Simulation summary

Task: estimate the DFT (PBEsol) result for FePd2PtNi4 (P2/m) (remark: doubtful: it relaxed to a cell whose proportions differ from the given one's by over 8%).
Answer: volume 12.3 Å³ per atom

Q: What does DFT (PBEsol) give for In2GaBP4 (Pmm2)?
A: The volume is 20.0 Å³ per atom.

Task: estimate the rev-vdW-DF2 result for TiMoS2Te2 (P-6m2).
Answer: volume 21.5 Å³ per atom

Task: estimate the HSE03 result for hexagonal close-packed lithium.
Answer: volume 20.5 Å³ per atom
Experiment gives it a volume of 21.34 Å³/atom (78 K, diffraction).

Q: What does GFN1-xTB (tight binding) give for Ge3Si3C4 (R3m) (at 1 GPa) (remark: doubtful: it relaxed to a cell whose proportions differ from the given one's by over 8%)?
A: The volume is 14.2 Å³ per atom.

Q: What does r2SCAN meta-GGA give for Zr6GeBi2 (P-62c)?
A: The volume is 22.8 Å³ per atom.

Q: What does MACE-MPA-0 (machine-learned potential) give for La4IrO7 (C2/m) (external pressure of 2 GPa)?
A: The volume is 15.4 Å³ per atom.

Q: What does r2SCAN meta-GGA give for InGa3N2As2 (R3m) (external pressure of 8 GPa) (remark: doubtful: the cell's symmetry or starting geometry may have kept it from a lower structure)?
A: The volume is 16.6 Å³ per atom.

Task: estimate the MACE-MPA-0 (machine-learned potential) result for ZnAlSbSe (R3m).
Answer: volume 27.0 Å³ per atom

Q: What does DFT-LDA give for Fe2CuAlC (P4/mmm)?
A: The volume is 10.2 Å³ per atom.

Task: estimate the r2SCAN meta-GGA result for PdNi2In (P4/mmm).
Answer: volume 13.9 Å³ per atom

Task: estimate the MACE-MPA-0 (machine-learned potential) result for Hf2Ge (I4/mcm) (ε_[001] = +0.5%, uniaxial).
Answer: volume 19.4 Å³ per atom

Q: What does r2SCAN meta-GGA give for Zn2SnGeAs4 (Ama2)?
A: The volume is 24.0 Å³ per atom.

Task: estimate the r2SCAN-L result for Sn3As2Se6 (P-3).
Answer: volume 28.7 Å³ per atom

Task: estimate the BEEF-vdW result for TaTi2Se6 (C2/m) (-1.2% equibiaxial strain in (001)).
Answer: volume 24.2 Å³ per atom

Q: What does MACE-MPA-0+D3(BJ) (machine-learned potential) give for Sr2CuZn2Sb3 (P6_3/mmc) (external pressure of 0.5 GPa)?
A: The volume is 25.6 Å³ per atom.

Q: What does PET-OMat-S (machine-learned potential) give for Co6CdHg2Si3 (Cmmm)?
A: The volume is 13.0 Å³ per atom.

Task: estimate the mBEEF result for NbAl4 (I4/m).
Answer: volume 15.9 Å³ per atom

Task: estimate the r2SCAN meta-GGA result for SeO2 (Fdd2).
Answer: volume 14.0 Å³ per atom
Experimentally, SeO2 (P42/mbc) has a volume of 14.58 Å³/atom (139 K, diffraction).

Task: estimate the DFT (PBEsol) result for La2Ni2In (P4/mbm) (+3.6% biaxial strain in the (100) plane).
Answer: volume 22.2 Å³ per atom

Task: estimate the DFT (PBEsol) result for Pd3In (Pm-3m) (ε_[111] = -0.8%, uniaxial).
Answer: volume 15.6 Å³ per atom

Task: estimate the SevenNet-0+D3(BJ) (machine-learned potential) result for Sr3Ga2O6 (R-3c).
Answer: volume 15.6 Å³ per atom

Q: What does PET-OMat-S (machine-learned potential) give for TiVB2 (P2_1/c)?
A: The volume is 9.9 Å³ per atom.

Task: estimate the PET-MAD-S 1.6+D3(BJ) (machine-learned potential) result for Ba2WO5 (Pnma).
Answer: volume 15.1 Å³ per atom